With DFT-LDA, we obtain for vacancy-ordered double perovskite cesium hexachloroplatinate an electron effective mass of 0.65 m_0. As measured, Nb (Im-3m) has a volume of 18.56 Å³/atom (diffraction). With SevenNet-0 (machine-learned potential), we obtain for Nb [Im-3m] a V/N of 18.3 A^3/atom. With DFT (PBE), we obtain for a (100)-oriented LaSi₂NbO₈ surface [I4̄m2] (10.3 Å thick) a VBM depth below vacuum of 7.02 eV. Calculations on Hg substituting for Na (site 1 of 2) in Na2H6SeSO10 [P1] (1 in 4) with HSE06 hybrid DFT yield a calculated largest energy gap near the Fermi level of 2.841 eV, a calculated E_gap (HOMO-LUMO) of 1.316 eV, a M_tot per cell of 1 Bohr magnetons and a largest single-site spin moment (m_max) of 0.284 Bohr magnetons. With DFT-LDA, we obtain for ordered MgSe₀.₇₅Te₀.₂₅ [Cm] an electron effective mass of 0.19 m_0. With PBEsol+D3, we obtain for the (11-20) surface of MgZnO2 [P3m1] (4.9 Å film) (remark: doubtful: it includes the strain energy of another functional's geometry) a surface formation energy of 1.65 J/m2. With DFT (PBEsol), we obtain for Pd₂Ni₃ [C2/m] an electronic DOS in a window of about ±0.2 eV centered on the Fermi energy of 1.655 states/eV per atom, a spin polarisation in the vicinity of the Fermi level of -80.28 % and a largest single-site spin moment (m_max) of 0.811 Bohr magnetons. With r2SCAN meta-GGA, we obtain for a sheet of ordered GaTe₀.₅Se₀.₅ a lattice parameter a of 3.933 Å, a mean NN distance of 2.504 Å, a thickness between the outermost atoms of 4.846 Å and a Se–neighbour distance averaged over the 3 closest atoms of 2.517 Å.